Calculated properties

## orthorhombic potassium sodium manganese oxide (K2Na4MnO5) (Cmcm)
PBE+U results
cell parameter a: 10.42 angstrom
unit cell dimension b: 6.143 angstrom
c: 11.19 angstrom

## Bi2Se3, sheet
PBE+D4 results
mean 2D Young's modulus: 62.65 N/m

## monoclinic Si8C7Ge (Pm)
PBE results
V/N: 11.6 A^3/atom

## orthorhombic ordered Mo0.75W0.25S2 (Imm2), biaxially strained by +1% in the (010) plane
r2SCAN+rVV10 results
calculated bandgap energy: 0.82 eV

## vanadium sulfide (VS2), 2D sheet, +3% in-plane uniaxial strain perpendicular to the shortest lattice vector, other dimensions fixed
SevenNet-0 (machine-learned potential) results
energy difference ΔE with respect to the unstrained lattice: 4.860 meV/atom
uniaxial stress as force per unit width (positive for tension): 1.688 N/m

## orthorhombic niobium tungsten molybdenum silicide (Nb2WMoSi8) (Cmm2)
r²SCAN results
DOS within ~0.4 eV of EF: 0.254 states/eV per atom

## hexagonal AsNbSe2Te2 (P-6m2)
PBE+D3(BJ) results
V/N: 23.6 A^3/atom

## HgZn3S2Se2 (Pmm2)
PBEsol results
effective mass of electrons: 0.08 mₑ

## GeSb2Se2Te2, 2D sheet, +2.25% uniaxial strain along the shortest lattice vector, other dimensions fixed
PBEsol results
calculated direct band gap: 0.701 eV

## monoclinic VCaAsO6 (Cm), biaxially strained by -1% in the (001) plane
PBEsol results
V/N: 14.3 A^3/atom

## hexagonal hafnium nitride (HfN) (P63/mmc)
r²SCAN results
V/N: 11.9 A^3/atom
experimental value: HfN (Fm-3m): volume = 11.53 Å³/atom (diffraction)

## tetragonal zirconium tungsten sulfide (ZrWS8) (P422)
PET-OMat-S (machine-learned potential) results
formation energy per atom: -0.53 eV per atom